DFT results

Task: estimate the r2SCAN+U result for PuO2(SO4) (#14).
Answer: mean atomic volume 16.4 Å3/atom

Task: estimate the r2SCAN result for Eu4Pa3O12 (#1).
Answer: mean atomic volume 15.5 Å3/atom

Task: estimate the r2SCAN result for LaY14Mg (Amm2).
Answer: mean atomic volume 33.1 Å3/atom

Task: estimate the r2SCAN result for K3InW2O9 (#164).
Answer: mean atomic volume 12.9 Å3/atom

Task: estimate the r2SCAN+rVV10 result for PbGe3Se4 (#6).
Answer: mean atomic volume 24.8 Å3/atom

Task: estimate the r2SCAN result for Zr4RhPd3 (#6).
Answer: mean atomic volume 18.8 Å3/atom

Q: What does r2SCAN+rVV10 give for CeAg2Br8 (C2/m)?
A: The mean atomic volume is 33.4 Å3/atom.

Q: What does r2SCAN give for RaBe2H6 (#15)?
A: The mean atomic volume is 11.1 Å3/atom.

Task: estimate the r2SCAN result for Ca2ZnAl (#123).
Answer: mean atomic volume 25.0 Å3/atom

Q: What does r2SCAN give for ZrNb2N (#129)?
A: The mean atomic volume is 15.4 Å3/atom.

Task: estimate the r2SCAN+rVV10 result for Cs3RbMg2Cl8 (P-3m1).
Answer: mean atomic volume 34.7 Å3/atom

Q: What does r2SCAN give for Ra2Lu(BO3)2Cl (P21/m)?
A: The mean atomic volume is 16.4 Å3/atom.

Q: What does r2SCAN give for IrCu7Zn3 (#8)?
A: The mean atomic volume is 12.8 Å3/atom.

Task: estimate the r2SCAN result for Ca3MnTa3N8 (R-3m).
Answer: mean atomic volume 12.3 Å3/atom

Task: estimate the r2SCAN+rVV10 result for Ca3PuTe4 (P4/mmm).
Answer: mean atomic volume 31.9 Å3/atom

Task: estimate the r2SCAN+rVV10 result for CaMgSe2 (#63).
Answer: mean atomic volume 25.2 Å3/atom

Q: What does r2SCAN give for Zn4Si2O7(OH)2 (#8)?
A: The mean atomic volume is 13.2 Å3/atom.

Q: What does r2SCAN give for DyPd2Si (#62)?
A: The mean atomic volume is 17.4 Å3/atom.

Q: What does r2SCAN give for LaCoZn2 (#63)?
A: The mean atomic volume is 18.6 Å3/atom.

Q: What does r2SCAN give for SrAu2Al2 (I4/mmm)?
A: The mean atomic volume is 21.8 Å3/atom.

Q: What does r2SCAN+rVV10 give for La4GePSe2 (#10)?
A: The mean atomic volume is 28.8 Å3/atom.

Q: What does r2SCAN+U give for CuPtTaO6 (P42nm)?
A: The mean atomic volume is 10.9 Å3/atom.

Task: estimate the r2SCAN+U result for VP4O12 (#12).
Answer: mean atomic volume 15.8 Å3/atom

Q: What does r2SCAN give for In3GaSn2 (#65)?
A: The mean atomic volume is 26.7 Å3/atom.

Task: estimate the r2SCAN result for Li2CaSiSe4 (#121).
Answer: mean atomic volume 22.6 Å3/atom

Task: estimate the r2SCAN+rVV10 result for SrH2Br4 (I-42d).
Answer: mean atomic volume 25.2 Å3/atom

Q: What does r2SCAN give for BaGa12Ge4 (#204)?
A: The mean atomic volume is 21.1 Å3/atom.

Task: estimate the r2SCAN result for HfZrPd4Ga2 (P-6m2).
Answer: mean atomic volume 16.9 Å3/atom

Q: What does r2SCAN give for Zr2TiNi3PdAs4 (#6)?
A: The mean atomic volume is 16.3 Å3/atom.

Task: estimate the r2SCAN result for CrB-type ZrCo.
Answer: mean atomic volume 16.4 Å3/atom
When ZrCo (Pm-3m) is measured, the volume is 16.09 Å³/atom (diffraction).

Task: estimate the r2SCAN result for SrPd12P6 (#166).
Answer: mean atomic volume 16.3 Å3/atom

Task: estimate the r2SCAN result for HgMnGa4S8 (#81).
Answer: mean atomic volume 22.4 Å3/atom